crystal	space group	case	functional	remark	result	measured
tetragonal Ga2AsSb	P-4m2	constrained to the In2AsSb lattice	DFT (PBEsol)	-	mean nearest-neighbour distance 2.698 angstrom; mean bond length between the Ga site and its 4 nearest neighbours 2.725 angstrom	-
tetragonal Sn2BaCaO6	P4/mmm	-	HSE06@PBE	-	computed electronic band gap 2.99 eV	-
CoMnSeTe	-	two-dimensional structure	DFT (LDA)	-	net spin moment 0.21 μB/atom	-
baddeleyite-type TiO2	P21/c	+1.6% biaxial strain in the (001) plane	PET-OMat-S (machine-learned potential)	doubtful: it relaxed to a cell whose proportions differ from the given one's by over 8%	atomic volume 10.7 A^3/atom	unstrained TiO2 (P21/c): volume 8.68 Å³/atom (diffraction)
orthorhombic NbLu2LaO7	Cmcm	-	MACE-MPA-0 (machine-learned potential)	-	E_f -3.51 eV atom⁻¹	-
PbFCl-type BaHCl	-	-	DFT (PBE)	-	atomic volume 23.8 A^3/atom	volume 23.32 Å³/atom (diffraction)
monoclinic PdRuGe2	P21	(001) plane strained biaxially by -2.4%	DFT (PBE)	-	strain-induced change in total energy 8.920 meV atom⁻¹; mean in-plane stress σ∥ (positive = tensile) -4.173 GPa	-
K2Be2AsSb	P-6m2	-	PET-MAD-S 1.6 (machine-learned potential)	-	bulk modulus B 37 GPa	-